crystal & symmetry & case & theory & remark & result & observed \\
\hline
indium(III) phosphide & - & ε = +2.4% along [001], all other strain components zero & DFT-PBEsol & without LO-TO splitting & top optical phonon 289 cm-1 & unstrained InP (zincblende, F-43m): highest zone-centre phonon = 308.2 cm⁻¹ (4.2 K, quoted from earlier work) \\
2H-SiC & P63mc & -0.5% uniaxial strain along [11-20] & DFT-PBEsol & without LO-TO splitting & top optical phonon 828 cm-1 & unstrained SiC (3C (zinc blende), F-43m): highest zone-centre phonon = 797.5 cm⁻¹ (292 K, FTIR reflectance) \\
Nb2S3Se & P3m1 & - & PBE+D3(BJ) & - & density of states within about 0.2 eV of the Fermi level 0.882 states/eV per atom; shear modulus (Hill average) 18.48 GPa; Young's modulus (Hill average) 49.86 GPa; elastic constant C11 171.1 GPa; elastic constant C12 60.00 GPa; elastic constant C13 13.29 GPa & - \\
tetragonal In$_4$Ga$_3$AlN$_8$ & #81 & - & HSE06@PBE & - & theoretical band gap 1.6 eV & - \\
tetragonal Sr$_3$TiO$_5$ & #140 & - & DFT-PBEsol & - & volume 15 Å³/atom & - \\
orthorhombic In$_2$GaSb$_3$ & #44 & - & DFT-PBE & - & energy of formation -0.1 eV/atom & - \\
1T-ZrSe2 & P-3m1 & on the lattice of SnSe2 & optB88-vdW & - & bulk modulus 32 GPa & - \\
rhombohedral lithium gallium ditelluride & #160 & - & revPBE+D3(BJ) & - & volume 28 Å³/atom & - \\
WMoS$_4$ & - & 2D sheet & MACE-MPA-0 (machine-learned potential) & - & energy of formation -0.9 eV/atom & - \\
rhombohedral Ca$_4$Au$_2$PbBi & #166 & - & PET-OMAD-S (machine-learned potential) & - & elastic constant C44 19.92 GPa & - \\
La2ScTa & Pmm2 & - & DFT-PBE & - & density of states within about 0.2 eV of the Fermi level 1.279 states/eV per atom & - \\
trigonal W$_2$MoO$_9$ & #164 & ε$_{biax}$ = +2.4% in the (11-20) plane, all other strains zero & DFT-r2SCAN & doubtful & hole mass (harmonic mean over directions) 1.775 m_e & - \\
monoclinic Ti$_2$CrN$_3$ & #15 & - & DFT-PBEsol & - & density of states within about 0.4 eV of the Fermi level 0.479 states/eV per atom; spin polarisation near the Fermi level 3.05 %; highest zone-centre vibration of the computed cell 629.1 cm⁻¹; largest spin moment on one atom 1.664 μB; energy relative to the C2/m order 1.198 meV/atom & - \\
pyrite-type HAlO$_2$ & - & uniaxial [001] strain of +2.4% & SevenNet-l3i5 (machine-learned potential) & - & energy relative to the unstrained cell 4.110 meV/atom; uniaxial stress, positive in tension 7.733 GPa & - \\
trigonal GaAlNSb & #156 & - & DFT-PBE & - & volume 18 Å³/atom & - \\
MoSi2-type Ti$_2$Zn & - & - & DFT-r2SCAN & - & density of states within about 0.2 eV of the Fermi level 0.874 states/eV per atom; mean Fermi velocity 3.018 10⁵ m/s & - \\
MnBi & P63/mmc & +1.2% biaxial strain in the (0001) plane & DFT-PBEsol & - & density of states within about 0.2 eV of the Fermi level 0.490 states/eV per atom; mean Fermi velocity 5.446 10⁵ m/s; spin polarisation near the Fermi level 8.78 %; largest spin moment on one atom 3.287 μB; mean in-plane stress, positive in tension 1.413 GPa & unstrained MnBi (NiAs type, P63/mmc): ordered moment = 3.95 μB (for Mn, neutron diffraction) \\
ScBiGa2O6 & R3 & - & BLYP & without LO-TO splitting & top optical phonon 579 cm-1 & - \\
tetragonal LaZnSbS & #129 & - & DFT-PBE & - & lowest optical phonon at the zone centre (negative if imaginary) 43.97 cm⁻¹ & - \\
rock-salt tantalum monocarbide & #225 & - & MS2 & - & elastic constant C44 182.7 GPa; Poisson's ratio (Hill average) 0.228; longitudinal speed of sound in a polycrystal 6.711 km/s; transverse speed of sound in a polycrystal 3.982 km/s; elastic Debye temperature 590.7 K & C44 = 190 GPa (B1, single crystal, neutron data), Poisson's ratio = 0.24 (experiment of Brown et al. 1966), Debye temperature = 572 K (NaCl type, from elastic constants) \\
CsCdClI2 & Pmmm & - & DFT-PBE & - & volume 39 Å³/atom & - \\
hexagonal InPbSi & #194 & - & MS2 & - & density of states within about 0.2 eV of the Fermi level 0.437 states/eV per atom & - \\
CdZnO2 & P3m1 & at 10 GPa & r2SCAN+D3(BJ) & - & theoretical smallest direct gap 0.385 eV & - \\
Mn3Sn & I4/mmm & +3.6% biaxial strain in the (001) plane & CHGNet 0.3.0 (machine-learned potential) & doubtful: it relaxed to a cell whose proportions differ from the given one's by over 8% & energy relative to the unstrained cell 7.855 meV/atom; mean in-plane stress, positive in tension 3.169 GPa & - \\